| compound | space group | system | observed | theory | mean atomic volume [A^3/atom] |
|---|---|---|---|---|---|
| delafossite CuAlO₂ | No. 166 | -2% (11-20) biaxial strain | unstrained CuAlO2 (R-3m): volume = 10.04 Å³/atom (diffraction) | r2SCAN | 9.6 |